Computed values

At the r²SCAN+D4 level, RbCaBr2I in Pmma shows a calculated Eg of 4.22 eV.
At the r2SCAN level, Co4HfZrSi4 in Cmmm (ε = +3% along [010], all other strain components zero) shows a calculated Eg of 0.00 eV.
According to LAK, Ga4NAs3 in R3m has a calculated Eg of 0.00 eV.
At the LAK level, SiGa in I-4m2 (in the SiSn lattice) shows a calculated Eg of 0.00 eV.
According to HSEsol, a sheet of InS has a calculated Eg of 2.86 eV.
According to r²SCAN+D4, Sb4Se3S3 in Pmn2_1 (-2.4% (010) biaxial strain) (remark: doubtful: the k-points may have missed a band edge, or a crossing of bands) has a calculated Eg of 0.99 eV. As measured, Sb4Se3S3 (alloy, Pnma) has a band gap of 1.33 eV (nanostructure, optical absorption).
According to HSE06@PBE, Na3Ba3BiP2 in P-6 ([0001], [11-20] shear strain component = +5.4%) has a calculated Eg of 1.11 eV.
According to HSE03, Cs2CuAlCl6 in Fm-3m has a calculated Eg of 2.27 eV.
According to PBEsol, lithium niobite (LiNbO2) (+1% biaxial strain parallel to (11-20), zero out-of-plane strain) has a calculated Eg of 1.58 eV.
At the r2SCAN level, Mo2ZrTiN4 in Pmm2 shows a calculated Eg of 0.00 eV.
According to HSE06, CuAu-ordered Ga2PAs has a calculated Eg of 1.89 eV. In the lab, Ga2PAs (alloy, F-43m) shows a band gap of 2.0 eV (300 K).
At the PBE level, BiScH6 in Fm-3m shows a calculated Eg of 1.67 eV.
According to PBE, TiVGe2 in R-3m has a calculated Eg of 0.00 eV.
At the HSE06@PBE level, Al3P2As in P3m1 (-1% uniaxial strain along [0001]) shows a calculated Eg of 2.23 eV.
According to PBEsol0, Zr2SnPtS8 in C2/c has a calculated Eg of 2.00 eV.
At the HSEsol level, SrPbZr2O6 in I-42m shows a calculated Eg of 4.47 eV.
At the GW (G0W0@PBE) level, WMoTe4 in P-6m2 shows a calculated Eg of 1.08 eV.
According to PBEsol, beta-LiAl in Fd-3m has a calculated Eg of 0.00 eV. In experiments on LiAl (Fd-3m), the band gap is 0 eV (NaTl type, metallic, no gap).
According to PBEsol, YScInN3 in I4mm has a calculated Eg of 0.54 eV.
According to PBE0@PBE, defect chalcopyrite CdAl2Te4 (-2% [100] uniaxial strain) has a calculated Eg of 2.97 eV.
According to revPBE, anatase TiO2 (starting from the anatase phase) has a calculated Eg of 2.21 eV. As measured, it has a band gap of 3.2 eV (anatase).
At the GW (G0W0@PBEsol) level, cubic Li3Bi shows a calculated Eg of 0.89 eV. When it is measured, the band gap is 0.7 eV (thermal gap).
At the r2SCAN level, CoNi2Si6 in Immm (at 10 gigapascals) shows a calculated Eg of 0.00 eV.
At the HSE06 level, Pb3Se2Te in P-3m1 shows a calculated Eg of 0.98 eV.
According to PBEsol, InAlSb2 in Pmn2_1 (+1.5% biaxial strain parallel to (100), zero out-of-plane strain) has a calculated Eg of 0.18 eV.
At the HSE06 level, a sheet of BiScSTe2 (+3% biaxial strain in its plane) (remark: doubtful: the step to a band edge, which was taken from another method's bands, may not hold here) shows a calculated Eg of 1.37 eV.
According to r²SCAN+D3(BJ), Mg2CeCu9 in P6_3/mmc has a calculated Eg of 0.00 eV. Experimentally, it has a band gap of 0 eV (a metal, no gap).
At the r2SCAN level, Mo3Ru5 in Pmm2 (+3% (001) biaxial strain) shows a calculated Eg of 0.00 eV.
According to PBEsol0, SnSb2O6 in R3 (ordered R3 structure with 35% unlike-atom pairs) has a calculated Eg of 2.35 eV.
At the HSE06@PBE level, a sheet of HfZrO4 shows a calculated Eg of 6.52 eV.
At the PBE level, Tl6VNbO8 in Amm2 shows a calculated Eg of 1.96 eV.
At the HSE06 level, In3AsSb2 in Imm2 (+1.5% [100] uniaxial strain) (remark: doubtful: the gap is so narrow that the bands may be crossed or inverted) shows a calculated Eg of 0.09 eV.